Computed values

Task: estimate the r2SCAN result for MnCr$_2$SbTe$_2$ (space group P-3m1, no. 164).
Answer: largest local moment 4.45 μB, magnetization 1.00 T, unsigned degree of spin polarisation at E$_F$ 100 % and FM stabilisation energy against the most favourable competing order 69 meV per magnetic atom

In experiments on Al0.5In0.5N (alloy, wurtzite, P63mc), the optical gap is 2.56 eV (film, sputtered on sapphire, degenerate n-type 10^20-10^21 cm-3, Burstein-Moss shifted).
Q: What does HSE06 give for InAlN$_2$ (space group Pna2$_1$, no. 33)?
A: The theoretical band gap E$_g$ is 2.78 eV.

Q: What does r²SCAN+rVV10 give for AgInSnS$_4$ (space group I-4, no. 82)?
A: The heat of formation is -0.50 eV per atom.

Q: What does r²SCAN+U give for Na2Mn3F12 (space group Cmm2) (remark: the magnetic order is undecided)?
A: The net spin moment is 0.65 μB/atom.

Task: estimate the PBE result for W$_3$Cr (space group Pm-3n, no. 223).
Answer: shear modulus 138 GPa and Young's modulus E 357 GPa

Task: estimate the r²SCAN+U+rVV10 result for CoRuBr$_6$ (space group C2, no. 5) (remark: the magnetic order is undecided).
Answer: largest local moment 2.63 μB and magnetization 0.00 T

Task: estimate the r²SCAN+rVV10 result for Ba2MnPt3 (space group P63/mmc).
Answer: net spin moment 0.00 μB/atom

Task: estimate the r²SCAN+U with independent particles and HSE06's gap, at long wavelengths result for K$_{13}$Fe$_4$O$_{17}$ (space group P-1, no. 2) (gap: HSE06, wavelength: 589, thickness: 500).
Answer: static refractive index in the independent-particle approximation 1.82 and IPA birefringence Δn(0) in the static limit 0.080

Task: estimate the r2SCAN result for BaLaAgSe$_3$ (space group Cmcm, no. 63).
Answer: ρ$_{calc}$ 5.88 g/cc, formation energy ΔE$_{cp}$ relative to the most competing phases -30 meV atom⁻¹ and cohesive energy 4.60 eV per atom

When LiMgP (F-43m) is measured, the band gap is 2.43 eV (optical).
Q: What does r²SCANh give for half-Heusler LiMgP (space group F-43m, no. 216)?
A: The theoretical band gap E$_g$ is 2.35 eV.

Q: What does RPBE give for HfZr5Ir3 (space group Fmmm) (compare: mixture)?
A: The V$_0$ (RPBE) is 20.75 Å³ per atom and the RPBE formation energy is -0.679 eV per atom.

Q: What does PBEsol give for α-FeSO$_4$ (space group Cmcm, no. 63)?
A: The W (frontier d-orbital bandwidth) is 2.07 eV, the largest transfer integral within the frontier d-band manifold is 0.170 eV and the energy spread of the frontier d-orbital levels is 1.04 eV.

Q: What does PBE give for U$_9$Ge$_2$C$_8$ (space group I4/mmm, no. 139)?
A: The ρ$_{calc}$ is 13.11 g/cc, the formation energy ΔE$_{cp}$ relative to the most competing phases is 34 meV atom⁻¹, the cohesive energy is 6.80 eV per atom and the DOS at E$_F$ is 1.78 per eV per atom.

Q: What does r2SCAN give for Ni$_3$Al$_6$Si (space group Fmm2, no. 42)?
A: The bulk modulus K is 132 GPa.

When NiMnF6 (phase not stated) is measured, the saturation moment per atom is 0.569 μB (4.2 K).
Task: estimate the PBE result for NiMnF$_6$ (space group Fm-3m, no. 225).
Answer: net spin moment 0.62 μB/atom

When K2AgF4 (Cmce) is measured, the volume is 17.95 Å³/atom (200 K, diffraction).
Q: What does PBE give for alpha-K$_2$AgF$_4$?
A: The volume per atom is 18.5 Å³ per atom.